1. TiSn2S3Se3, sheet: r2SCAN (remark: doubtful) electron affinity χ 6.0 eV
2. O5SnW (space group I4mm): PBEsol a-axis lattice constant 5.288 Å, lattice constant c 9.306 Å, mass per unit volume 4.881 g/cm³, ⟨dNN⟩ 1.854 Å
3. AlGaSb2 (space group R3m), +2% biaxial strain in the (0001) plane: PBEsol atomic volume 30 Å³ per atom
4. cubic SrZrO3 (space group Pm-3m), at 2.5 GPa: PBE0@PBE calculated E_gap 5.9 eV
5. CrGe3Pr (space group P63/mmc): PBE atomic volume 19 Å³ per atom [measured: volume = 18.63 Å³/atom (295 K, diffraction)]
6. Au3NaS2 (space group C2/m): HSE06@PBE calculated E_gap 1.9 eV
7. In2GaAsSb2 (space group P3m1): PBE (remark: doubtful: the k-mesh, or the interpolation on it, may be too coarse) Hill-averaged shear modulus GH 17.18 GPa, Young's modulus E in the Hill approximation 45.40 GPa, elastic modulus C11 64.02 GPa, elastic modulus C12 39.62 GPa, Poisson's ratio νH in the Hill approximation 0.321, empirically predicted hardness HV 2.595 GPa
8. CdMgTe2 (space group P3m1), +1.5% biaxial strain in the (0001) plane, other dimensions held: WC direction-averaged hole mass mh (harmonic mean) 0.384 m₀